Computed values

IrAc3 [P-3m1]; linear response in PBEsol; electron-phonon coupling strength: 0.61
LiGe [P4/mmm]; linear response in PBEsol; electron-phonon coupling strength: 0.66
La3SbN [Pm-3m]; linear response in PBEsol; electron-phonon coupling strength: 0.95
TaSnS2 [P-6m2]; linear response in PBEsol; electron-phonon coupling strength: 0.40 [expt.: TaSnS2 (P63/mmc): electron–phonon coupling constant = 0.57 (polycrystal, by McMillan's formula, McMillan formula from Tc and Debye temperature)]
BeZrB [Immm]; linear response in PBEsol; electron-phonon coupling strength: 0.38
LaIrAs [I41md]; linear response in PBEsol; electron-phonon coupling strength: 0.88 [expt.: electron–phonon coupling constant = 0.58]
Cu2Sr [I41/amd]; linear response in PBEsol; electron-phonon coupling strength: 0.20
AlTi2Sb3 [P-4m2]; linear response in PBEsol; electron-phonon coupling strength: 0.30
Be2Ti2Ge [Cmmm]; linear response in PBEsol; electron-phonon coupling strength: 0.24
Au5Ca [F-43m]; linear response in PBEsol; electron-phonon coupling strength: 0.43
Tc2ThSi2 [I4/mmm]; linear response in r²SCAN; electron-phonon coupling strength: 0.76
Li4Si [I4/m]; linear response in r²SCAN; electron-phonon coupling strength: 0.19